Computed values

According to PET-OMat-S (machine-learned potential), Hf4InGa (Cmmm) (+2.4% uniaxial strain along [010]) has an E_strained − E_unstrained of 1.939 meV atom⁻¹ and a uniaxial stress (+ tensile, − compressive) of 1.130 GPa.

In the lab, BaZnO2 (P3121) shows a volume of 17.00 Å³/atom (diffraction). According to DFT (r2SCAN), barium zincate (BaZnO2) (No. 129) has a volume per atom of 15.1 Å3/atom.

At the PBEsol+D3(BJ) level, In5GaP4Sb2 (No. 25) (remark: doubtful: it includes the strain energy of another functional's geometry) shows a formation enthalpy of -0.06 eV per atom.

According to PET-OMat-S (machine-learned potential), FeMn2TiO6 (No. 146) (remark: without LO-TO splitting) has a highest Γ-point phonon frequency of 637 cm^-1.

At the PET-OMat-S (machine-learned potential) level, KZn4Bi3 (P4/mmm) shows a formation enthalpy of -0.01 eV per atom.

According to PET-OMat-S (machine-learned potential), Ag7Cu (No. 166) has a volume per atom of 17.1 Å3/atom.

According to MGGAC, VFeAu4 (No. 65) has a net magnetic moment μ of 0.40 μ_B/atom.

According to PBEsol+SOC, YIrSi3 (No. 107) has a calculated band gap Eg of 0.00 eV.

According to hybrid DFT (HSE06), LiCuAg3Zn4 (No. 44) ((010) plane strained biaxially by +1%) has a volume per atom of 15.5 Å3/atom.

At the DFT (r2SCAN) level, TaW2Ti4Cr2 (No. 12) shows a formation enthalpy of 0.13 eV per atom.

According to EAM (force field), Ag4Cu5 (No. 139) (remark: doubtful: it relaxed to a cell whose proportions differ from the given one's by over 8%) has an elastic constant C44 of 58.93 GPa, a ν_VRH of 0.388, a longitudinal wave velocity of the polycrystalline aggregate of 4.030 km s⁻¹, a shear sound speed (polycrystalline) of 1.726 km s⁻¹ and a Debye temperature from elastic wave velocities of 237.8 K.

According to DFT (PBEsol), K2LiAgPbO4 (No. 8) has a volume per atom of 15.4 Å3/atom.